CuSeO4·H2O (P-1): theory against experiment

Volume. Calculations give 10.73 Å³/atom with DFT (r2SCAN), 10.69 Å³/atom with r2SCAN+U and 10.27 Å³/atom with r2SCAN+rVV10. In the lab it is 10.67 Å³/atom (diffraction).